Calculated properties

DFT (r2SCAN) gives orthorhombic Sr₃SiO (space group Imma, No. 74) a formation enthalpy of -1.49 eV atom⁻¹.
hybrid DFT (HSE06) predicts that CrB-type nickel monoboride (+4.5% shear, axes [010] and [100]) has a wavenumber of the lowest-lying optical phonon at the Brillouin zone centre (negative if imaginary) of 201.6 cm⁻¹.
DFT (LDA) gives orthorhombic TiLi₂K₂Te₄ (space group C222, No. 21) an atomic volume of 29.5 Å³ per atom.
DFT (LDA) gives tetragonal ZnCuY₂As₂O₂ (space group P4̄m2, No. 115) an atomic volume of 15.8 Å³ per atom.
DFT-PBEsol gives monoclinic Al₂Mg₂CaN₄ (space group Cm, No. 8) a wavenumber of the lowest-lying optical phonon at the Brillouin zone centre (negative if imaginary) of 123.1 cm⁻¹, an average high-frequency dielectric constant of 5.290 and a n∞ (orientational average) of 2.300.
PET-MAD-S 1.6 (machine-learned potential) gives monoclinic PdCu₅Ir₄ (space group P2/m, No. 10) a formation enthalpy of 0.02 eV atom⁻¹.
DD-PBE0 gives orthorhombic AlIn₃Sc₂N₆ (space group Cmmm, No. 65) a calculated minimum direct energy gap of 2.044 eV.
DFT-PBEsol gives rhombohedral La₆TeS₁₂ (space group R3̄, No. 148) a theoretical density of 4.482 g cm⁻³, an average nearest-neighbour interatomic distance of 2.722 Å, a unit-cell parameter a of 12.09 Å, a unit-cell edge length c of 11.81 Å and a mean distance between the lanthanum site and the 7 closest atoms of 2.905 Å.
PET-OMat-S (machine-learned potential) gives half-Heusler PbPtHf a formation enthalpy of -0.65 eV atom⁻¹.
SG4 gives orthorhombic nickel digermanide (NiGe₂) (space group Pnnm, No. 58) (in the unit cell of PtGe₂) a calculated Eg of 0.00 eV.
hybrid DFT (HSE06) predicts that cubic InAgSc₂ (space group Fm3̄m, No. 225) (remark: without LO-TO splitting) has a highest optical phonon frequency at Γ of 199 cm⁻¹.
DFT-PBEsol predicts that rhombohedral ordered Mg₀.₅Cd₀.₅O (space group R3̄m, No. 166) ((0001) biaxial strain, ε = -1%) has an atomic volume of 11.1 Å³ per atom.
DFT (r2SCAN) gives orthorhombic AlGaScN₃ (space group Imm2, No. 44) (at p = 2.5 GPa) a wavenumber of the lowest-lying optical phonon at the Brillouin zone centre (negative if imaginary) of 162.2 cm⁻¹, an average lattice thermal conductivity at 300 K of 8.065 W/m·K and an isotropic average of the lattice thermal conductivity tensor at 300 K in the absence of isotopic disorder of 8.081 W/m·K.
HISS predicts that rhombohedral SnIn₂CaO₆ (space group R3, No. 146) has a calculated Eg of 4.31 eV.
PBE0 predicts that rhombohedral ZnMgTlBO₃Br₂ (space group R3, No. 146) has a wavenumber of the lowest-lying optical phonon at the Brillouin zone centre (negative if imaginary) of 27.66 cm⁻¹.
Experiment gives unstrained PbTiO3 (P4mm) a thermal conductivity of 5.03 W/(m K) (300 K) and a thermal conductivity of 2 W/(m K) (single crystal). DFT (r2SCAN) predicts that macedonite (lead(II) titanate) ((110) biaxial strain, ε = -1%) has a wavenumber of the lowest-lying optical phonon at the Brillouin zone centre (negative if imaginary) of 97.43 cm⁻¹, an average lattice thermal conductivity at 300 K of 5.954 W/m·K, a phonon thermal conductivity perpendicular to the c-axis at 300 K of 6.773 W/m·K, a c-axis phonon thermal conductivity κph at T = 300 K of 4.315 W/m·K and an isotropic average of the lattice thermal conductivity tensor at 300 K in the absence of isotopic disorder of 5.968 W/m·K.
DFT-PBEsol predicts that orthorhombic ZnHgCdSe₃ (space group Imm2, No. 44) has a bulk elastic modulus of 56 GPa.
DFT (r2SCAN) predicts that tetragonal ordered Hf₀.₅Zr₀.₅GeO₄ (space group I4̄m2, No. 119) ((100) biaxial strain, ε = -1.5%) has a ΔE vs. the undeformed cell of 8.518 meV atom⁻¹ and an average of the two in-plane principal stresses (tension taken as positive) of -7.993 GPa.
In the lab, BaSiO3 (P212121) shows a formation enthalpy of -1623.6 kJ/mol (298 K). DFT-PBEsol gives cubic perovskite barium metasilicate a formation enthalpy of -2.67 eV atom⁻¹.
optB88-vdW predicts that hexagonal Au₂Nb (space group P6/mmm, No. 191) (at p = 12 GPa) has a mean density of states in a window of roughly ±0.2 eV centred on EF of 0.304 states/eV per atom and a ⟨vF⟩ of 6.391 10⁵ m/s.
HSEsol predicts that tetragonal RbCsGeBr₄ (space group I4mm, No. 107) (+2% biaxial (110) strain at constant perpendicular cell length) has a calculated Eg of 1.77 eV.
DFT (r2SCAN) predicts that monoclinic Sn₂S₅ (space group C2/m, No. 12) has an atomic volume of 27.7 Å³ per atom.
DFT-PBEsol predicts that orthorhombic WNbSi (space group Fmmm, No. 69) has a mean density of states in a window of roughly ±0.2 eV centred on EF of 0.783 states/eV per atom, a Voigt–Reuss–Hill shear modulus of 118.8 GPa, a Young's modulus (Voigt–Reuss–Hill average) of 307.0 GPa, a direction-averaged Drude plasma frequency of 4.368 eV, a direction-averaged resistivity scaling figure of merit (ρ0λ) of 10.82 10⁻¹⁶ Ω m² and a Hill-averaged Poisson ratio of 0.292.
rev-vdW-DF2 predicts that tetragonal PbLi₂GeSe₄ (space group I4̄2m, No. 121) (remark: without LO-TO splitting) has a highest optical phonon frequency at Γ of 351 cm⁻¹.
PBEsol+DMFT predicts that hexagonal NiPdP (space group P6̄2m, No. 189) has a largest long-lived d-shell local moment in the paramagnetic state of 0.056 μB, a largest instantaneous d-shell magnetic moment of 0.991 μB and a quasi-particle mass in units of the bare band mass of 1.165.
hybrid DFT (HSE06) gives tetragonal Zr₂As (space group I4/mmm, No. 139) (under uniaxial strain of +2% in the [001] direction) (remark: without LO-TO splitting) a highest optical phonon frequency at Γ of 309 cm⁻¹.
PET-OMat-S (machine-learned potential) gives trigonal ordered NbW₀.₅Mo₀.₅C₂ (space group P3m1, No. 156) (remark: without LO-TO splitting) a highest optical phonon frequency at Γ of 722 cm⁻¹.
DFT-PBEsol predicts that rhombohedral Zr₂CO (space group R3̄m, No. 166) (under uniaxial strain of +0.5% in the [0001] direction) has a calculated Eg of 0.00 eV.
DFT (LDA) predicts that orthorhombic SnPb₃S₂Se₂ (space group Cmmm, No. 65) has a wavenumber of the lowest-lying optical phonon at the Brillouin zone centre (negative if imaginary) of -63.35 cm⁻¹.
r²SCAN+rVV10 predicts that trigonal Sn₃S₅Te (space group P3m1, No. 156) has a mean density of states in a window of roughly ±0.2 eV centred on EF of 0.149 states/eV per atom.
DFT (r2SCAN) predicts that Al6MoWCo4 (space group I4/mmm) has a formation enthalpy of -0.36 eV atom⁻¹.
DFT (r2SCAN) gives LaAg2Au2In (space group Imm2) a frequency of the highest optical mode at Γ in the computed cell of 206.2 cm⁻¹.